{"formula": "orthorhombic InZnCuTi", "sg": "#47", "xc": "HSE", "remark": "doubtful: it relaxed to a cell whose proportions differ from the given one's by over 8%", "minimum optical phonon frequency ω_min at the Γ point (imaginary modes negative) [1/cm]": 73.38}
{"formula": "trigonal ordered InP0.5As0.5", "sg": "#156", "xc": "r²SCAN", "unit-cell parameter a [Å]": 4.238, "lattice constant c [Å]": 6.967, "density [g/cm^3]": 5.141, "⟨d_NN⟩ [Å]": 2.583}
{"formula": "hexagonal V3Ta2N5", "sg": "#187", "xc": "GGA-PBEsol", "minimum optical phonon frequency ω_min at the Γ point (imaginary modes negative) [1/cm]": 96.22}
{"formula": "monoclinic GaIn3As2BiSb", "sg": "#8", "xc": "LDA", "remark": "doubtful: it includes the strain energy of another functional's geometry", "formation energy [eV/atom]": -0.10}
{"formula": "SrCu2O4", "sg": "Pmna", "xc": "GGA-PBEsol", "remark": "doubtful", "ε(0)": 10.4}
{"formula": "orthorhombic Ni4YSi", "sg": "#65", "xc": "HSE", "minimum optical phonon frequency ω_min at the Γ point (imaginary modes negative) [1/cm]": 102.4}
{"formula": "CdI2-type stannic selenide", "case": "ε_biax = -1.5% in the (0001) plane", "lab value": "unstrained SnSe2 (P-3m1): thermal conductivity 6.9 W/(m K) (single crystal, in the basal plane, 300 K, laser flash), thermal conductivity 0.9 W/(m K) (single crystal, along c, 300 K, laser flash)", "xc": "rev-vdW-DF2", "minimum optical phonon frequency ω_min at the Γ point (imaginary modes negative) [1/cm]": 118.1, "lattice thermal conductivity (κ_xx + κ_yy + κ_zz)/3 at 300 K [W m⁻¹ K⁻¹]": 5.880, "300 K lattice thermal conductivity (LTC) transverse to the c axis [W m⁻¹ K⁻¹]": 8.378, "lattice thermal conductivity in the c direction at 300 K [W m⁻¹ K⁻¹]": 0.885, "direction-averaged lattice contribution to the thermal conductivity at 300 K with every element isotopically pure [W m⁻¹ K⁻¹]": 5.987}
{"formula": "tetragonal Ni2Nb", "sg": "#139", "xc": "MS2", "calculated band gap E_g [eV]": 0.00}
{"formula": "tetragonal RhLaP", "sg": "#109", "case": "-0.8% uniaxial deformation along [110]", "lab value": "unstrained RhLaP (I41md): band gap 0 eV (a metal, no gap)", "xc": "HISS+SOC", "calculated band gap E_g [eV]": 0.00}
{"formula": "tetragonal Pd2HfAl", "sg": "#123", "lab value": "Pd2HfAl (Fm-3m): electron–phonon coupling constant 0.68 (polycrystal, by McMillan's formula, inverted McMillan formula from Tc and the Debye temperature)", "xc": "GGA-PBEsol", "remark": "doubtful", "phonon-limited basal-plane resistivity at 300 K [μΩ cm]": 15.77, "phonon-limited resistivity along the c axis at 300 K [μΩ cm]": 21.84, "λ": 0.599, "electronic mean free path at T = 300 K [nm]": 6.149}
{"formula": "AuAlSe2", "sg": "P42/m", "xc": "LDA", "formation energy [eV/atom]": -0.46}
{"formula": "bcc wolfram", "lab value": "band gap 0 eV (a metal, no gap)", "xc": "r²SCAN", "calculated band gap E_g [eV]": 0.00}
{"formula": "tetragonal MgEu4Ba", "sg": "#123", "xc": "GGA-PBEsol", "atomic volume [Å³/atom]": 38.4}
{"formula": "Mg2Y2AgAu3", "sg": "I4mm", "xc": "r2SCAN+SOC", "atomic volume [Å³/atom]": 20.4}
{"formula": "orthorhombic CaN6", "sg": "#70", "xc": "HSE", "calculated band gap E_g [eV]": 4.78}
{"formula": "Mg2WO5", "sg": "Cmcm", "xc": "GGA-PBEsol", "remark": "doubtful: two programs disagree under PBEsol", "shear modulus (VRH average) [GPa]": 54.23, "modulus of elasticity (Hill average) [GPa]": 142.4, "Poisson's ratio ν_H in the Hill approximation": 0.313, "v_L (polycrystal) [km s⁻¹]": 6.074, "transverse elastic wave velocity in the polycrystal [km s⁻¹]": 3.172, "Debye temperature (elastic) [K]": 461.1}